MACE-MPA-0 (machine-learned potential) run on Ca2Pb3Bi2O2 (calcium lead bismuth oxide) [P-4m2] (remark: without LO-TO splitting) finished: highest phonon wavenumber at q = 0 (without LO–TO splitting) = 287 cm^-1
CHGNet 0.3.0 (machine-learned potential) run on MgIn2SnAs4 [I-42m], +1.5% biaxial strain in the (001) plane (remark: without LO-TO splitting) finished: highest phonon wavenumber at q = 0 (without LO–TO splitting) = 206 cm^-1
WC run on intermetallic MoZnAl2 [I-4m2] (remark: without LO-TO splitting) finished: highest phonon wavenumber at q = 0 (without LO–TO splitting) = 366 cm^-1
DFT (PBEsol) run on Si2GeSn [P-4m2] (remark: without LO-TO splitting) finished: highest phonon wavenumber at q = 0 (without LO–TO splitting) = 371 cm^-1
PET-OMAD-S (machine-learned potential) run on InBNP [R3m], under 10 GPa pressure (remark: without LO-TO splitting) finished: highest phonon wavenumber at q = 0 (without LO–TO splitting) = 979 cm^-1
AM05 run on intermetallic MgPt2Ni [Cmmm] (remark: without LO-TO splitting) finished: highest phonon wavenumber at q = 0 (without LO–TO splitting) = 344 cm^-1
r2SCAN meta-GGA run on CuAu-ordered CuAlSe2 [P-4m2] (remark: without LO-TO splitting) finished: highest phonon wavenumber at q = 0 (without LO–TO splitting) = 391 cm^-1
DFT (PBEsol) run on MgZn3Se2Te2 [P3m1] (remark: without LO-TO splitting) finished: highest phonon wavenumber at q = 0 (without LO–TO splitting) = 321 cm^-1
DFT (PBEsol) run on InB3As2Sb2 [R3m] (remark: without LO-TO splitting) finished: highest phonon wavenumber at q = 0 (without LO–TO splitting) = 634 cm^-1
DFT (PBEsol) run on intermetallic Cu3Sn [P6_3/mmc], [1-100], [11-20] shear strain component = +1.5% (remark: without LO-TO splitting) finished: highest phonon wavenumber at q = 0 (without LO–TO splitting) = 229 cm^-1
DFT (PBEsol) run on BeZn5Te6 (beryllium zinc telluride) [P3m1] (remark: without LO-TO splitting) finished: highest phonon wavenumber at q = 0 (without LO–TO splitting) = 461 cm^-1
r2SCAN meta-GGA run on Si6CSn2Ge3 [C2], -1.6% (001) biaxial strain (remark: without LO-TO splitting) finished: highest phonon wavenumber at q = 0 (without LO–TO splitting) = 682 cm^-1
DFT (PBEsol) run on InYO2 [R-3m] (remark: without LO-TO splitting) finished: highest phonon wavenumber at q = 0 (without LO–TO splitting) = 566 cm^-1
EAM (force field) run on CoNi5 [P4/mmm] (remark: without LO-TO splitting) finished: highest phonon wavenumber at q = 0 (without LO–TO splitting) = 319 cm^-1
DFT (PBEsol) run on alpha-Sn [Fd-3m] (remark: without LO-TO splitting) finished: highest phonon wavenumber at q = 0 (without LO–TO splitting) = 181 cm^-1 [observed: Sn (diamond cubic (alpha-Sn), Fd-3m): highest zone-centre phonon = 198 cm⁻¹ (film, 300 K, Raman spectroscopy)]
PET-OMat-S (machine-learned potential) run on Mn2FePt9 [P-3m1] (remark: without LO-TO splitting) finished: highest phonon wavenumber at q = 0 (without LO–TO splitting) = 199 cm^-1
r2SCAN meta-GGA run on In4N3As [P3m1], uniaxially strained by -1.2% along [0001] (remark: doubtful: the k-mesh, or the interpolation on it, may be too coarse; without LO-TO splitting) finished: highest phonon wavenumber at q = 0 (without LO–TO splitting) = 542 cm^-1
DFT (PBEsol) run on intermetallic Ti2MoIr [Fm-3m] (remark: without LO-TO splitting) finished: highest phonon wavenumber at q = 0 (without LO–TO splitting) = 280 cm^-1
DFT (PBEsol) run on KCaI2Br [P1], +2% biaxial strain in the (001) plane (remark: without LO-TO splitting) finished: highest phonon wavenumber at q = 0 (without LO–TO splitting) = 193 cm^-1
r2SCAN meta-GGA run on KHS [P2_1/m], -1.2% (001) biaxial strain (remark: without LO-TO splitting) finished: highest phonon wavenumber at q = 0 (without LO–TO splitting) = 2652 cm^-1
MACE-MPA-0 (machine-learned potential) run on LaNbS4 [I41/a] (remark: without LO-TO splitting) finished: highest phonon wavenumber at q = 0 (without LO–TO splitting) = 376 cm^-1
HSE06 hybrid DFT run on Zn2GeTe4 [I-42m], uniaxially strained by +1.5% along [100] (remark: without LO-TO splitting) finished: highest phonon wavenumber at q = 0 (without LO–TO splitting) = 234 cm^-1
DFT (PBEsol) run on stannite BeCu2SnSe4 (remark: without LO-TO splitting) finished: highest phonon wavenumber at q = 0 (without LO–TO splitting) = 510 cm^-1
SevenNet-l3i5 (machine-learned potential) run on Sc3LiAl2 [P4/mmm] (remark: without LO-TO splitting) finished: highest phonon wavenumber at q = 0 (without LO–TO splitting) = 314 cm^-1
DFT (PBEsol) run on LuHfNbO6 [P-31c] (remark: without LO-TO splitting) finished: highest phonon wavenumber at q = 0 (without LO–TO splitting) = 717 cm^-1
r2SCAN meta-GGA run on baddeleyite-type TiO2, +1.5% (001) biaxial strain (remark: without LO-TO splitting) finished: highest phonon wavenumber at q = 0 (without LO–TO splitting) = 772 cm^-1 [observed: unstrained TiO2 (rutile, P42/mnm): highest zone-centre phonon = 826 cm⁻¹ (Raman)]
PET-MAD-S 1.6 (machine-learned potential) run on Sc2S (scandium sulfide) [P-3m1], uniaxially strained by +2.4% along [1-100] (remark: without LO-TO splitting) finished: highest phonon wavenumber at q = 0 (without LO–TO splitting) = 323 cm^-1
r2SCAN meta-GGA run on intermetallic AlZn3 [R-3m], +3% (0001) biaxial strain (remark: without LO-TO splitting) finished: highest phonon wavenumber at q = 0 (without LO–TO splitting) = 289 cm^-1
DFT (PBEsol) run on In6AlAs6Sb [R3m], under 4 GPa pressure (remark: without LO-TO splitting) finished: highest phonon wavenumber at q = 0 (without LO–TO splitting) = 366 cm^-1
DFT-LDA run on KScO2 [P63/mmc] (remark: without LO-TO splitting) finished: highest phonon wavenumber at q = 0 (without LO–TO splitting) = 614 cm^-1
r2SCAN meta-GGA run on BaRh2Sb2 (barium rhodium antimonide) [I4/mmm] (remark: without LO-TO splitting) finished: highest phonon wavenumber at q = 0 (without LO–TO splitting) = 214 cm^-1
HSE12s run on Co2AlSi2 [P-3m1] (remark: without LO-TO splitting) finished: highest phonon wavenumber at q = 0 (without LO–TO splitting) = 444 cm^-1